Calculated properties

Rb2Pt4Se3S3 (P1)
functional: PBEsol
E_form: -0.67 eV/atom

AgAlO2 (P63/mmc), Mo substituting for Ag, 1 in 8
functional: HSE06
computed largest eigenvalue gap in the neighborhood of the Fermi level: 0.658 eV
computed energy gap between occupied and unoccupied states: 0.658 eV
net spin magnetic moment per cell: 5 μB
observed: undoped AgAlO2 (Pna21): band gap = 2.95 eV (powder)

Co₂Pd₂Ni₃ (110) (Imm2), 10.4 Å thick
functional: r2SCAN
work function φ: 4.84 eV

Cs2MgSnTe4 (I-42m)
functional: PBEsol
remark: without LO-TO splitting
highest Γ-point phonon frequency: 244 1/cm

Cd₂Zn₂S₃Se (P2), Va_Se⁰, pure-element reservoirs, 32-atom supercell
functional: LDA
remark: doubtful: it includes the strain energy of another functional's geometry
E_form: 3.37 eV

ZrTaN₃ (100) (Pnma), 11.4 Å thick
functional: HSE06
IP: 6.07 eV

Na₂ScAgCl₆ (R3), Va_Cl⁰ (site 1 of 2), cell size N_atoms = 30
functional: PBEsol
computed largest eigenvalue gap in the neighborhood of the Fermi level: 3.026 eV
computed energy gap between occupied and unoccupied states: 0.000 eV

AuCuIn, thin (001)-oriented layer, ca. 14 Å thick, in the ordered crystal's own setting, outermost In sites occupied by Al
functional: r2SCAN
remark: doubtful
D(E) averaged from about 0.2 eV below to about 0.2 eV above EF: 0.325 states/eV per atom

ZrTiGeSi₃ (C222₁)
functional: r2SCAN
lattice constant a: 5.006 Å
b lattice parameter: 8.560 Å
c lattice constant: 8.831 Å

LaY5Bi6 (C2/m)
functional: SOGGA
remark: doubtful: it includes the strain energy of another functional's geometry
E_form: -0.94 eV/atom

RuPtZnAl (F-43m)
functional: PBEsol
bulk elastic modulus: 216 GPa

Cu2Ga4P2SeS3 (C2)
functional: r2SCAN+D3(BJ)-ATM
E_form: -0.64 eV/atom

D022 TaAl₃, Pd_Ta, 1 out of 9
functional: OFR2
remark: doubtful: it includes the strain energy of another functional's geometry
substitutional energy: 0.36 eV

NiAsO2 (P1), neutral O vacancy (site 1 of 4), 32-atom cell
functional: HSEsol
remark: not the ground state; doubtful
computed largest eigenvalue gap in the neighborhood of the Fermi level: 1.052 eV
computed energy gap between occupied and unoccupied states: 1.052 eV
net spin magnetic moment per cell: 6 μB
maximum site-projected spin moment: 1.702 μB

HfW₂O₈ (P3̄m1), 2D slab, thickness of 2 layers
functional: LDA
computed direct gap Eg,dir: 3.697 eV

SrS₃ (010) (Aea2), 4.0 Å thick
functional: HSE06
computed band gap: 2.58 eV

Na₂Ba₂UO₂S₄ (P1̄), Cd_Na, Cd doping level: 16.7%
functional: PBEsol
lattice constant a: 6.394 Å
b lattice parameter: 6.666 Å
c lattice constant: 6.698 Å
average distance from the dopant site to its nearest neighbor: 2.581 Å
relative variation of the volume per atom: 0.123 %

ordered NbAs₀.₅P₀.₅ (C2)
functional: HSE06
remark: doubtful: the k-points may have missed a band edge, or a crossing of bands
computed largest eigenvalue gap in the neighborhood of the Fermi level: 0.291 eV
computed energy gap between occupied and unoccupied states: 0.291 eV

ordered Ba₀.₇₅Ca₀.₂₅F₂ (I4/mmm), Va_Ba⁰ (site 1 of 2), cell size N_atoms = 24
functional: r2SCAN
net spin magnetic moment per cell: 2 μB
maximum site-projected spin moment: 0.147 μB

HfTi₂Si₂ (100) (P4/mbm), 3.4 Å thick
functional: PBEsol
surface energy per unit area: 2.66 J m-2

Zr₂Rh₂Au (P4/mbm)
functional: PET-OMAD-S (machine-learned potential)
lowest zone-centre optic mode frequency (negative when imaginary): 61.99 1/cm

La₂Co₃RuGe₄ (P4̄m2)
functional: r2SCAN
lattice constant a: 4.162 Å
c lattice constant: 10.17 Å

MoSi2-type Ti2Pd (I4/mmm), (101) surface, 14.7 Å film
functional: r2SCAN+SOC
D(E) averaged from about 0.2 eV below to about 0.2 eV above EF: 0.858 states/eV per atom

ScPd₂In₂ (P3̄m1)
functional: HSE06
D(E) averaged from about 0.2 eV below to about 0.2 eV above EF: 0.298 states/eV per atom

CsBr (P6₃/mmc)
functional: rMS-RPBEl
remark: doubtful: it includes the strain energy of another functional's geometry
E_form: -1.80 eV/atom
observed: CsBr (Pm-3m): formation enthalpy = -405.8 kJ/mol (298 K)

ordered Sn₀.₃₁₂₅Ge₀.₃₁₂₅Si₀.₃₇₅ (P3m1), Sb_Ge (site 5 of 5), 1 out of 15
functional: r2SCAN+D3(BJ)
remark: doubtful
net spin magnetic moment per cell: 0.410 μB
maximum site-projected spin moment: 0.028 μB

UNi₂As₂ (100) (P4/nmm), 6.2 Å thick
functional: r2SCAN
remark: doubtful
work function φ: 4.28 eV

AmSb (R3̄m), Cd_Sb, 1 out of 14
functional: r2SCAN
remark: doubtful: it includes the strain energy of another functional's geometry
substitutional energy: 1.92 eV

PtPd₉Au₂ (P4/mmm), Va_Pd⁰ (site 1 of 4), cell size N_atoms = 24
functional: HISS
D(E) averaged from about 0.4 eV below to about 0.4 eV above EF: 0.818 states/eV per atom

CaGeSeO6 (P312)
functional: PBEsol
isotropic shear modulus μ (Hill approximation): 64.11 GPa
Hill Young's modulus EH: 163.6 GPa
stiffness matrix element C11: 287.8 GPa
stiffness matrix element C12: 117.2 GPa
stiffness matrix element C13: 56.47 GPa

Na₂SnF₆ (P3̄1m)
functional: LDA
computed largest eigenvalue gap in the neighborhood of the Fermi level: 5.028 eV
computed energy gap between occupied and unoccupied states: 5.028 eV

CoO₈Cl₂ (R3̄), 2D slab, 1-layer slab
functional: LDA
IP: 7.20 eV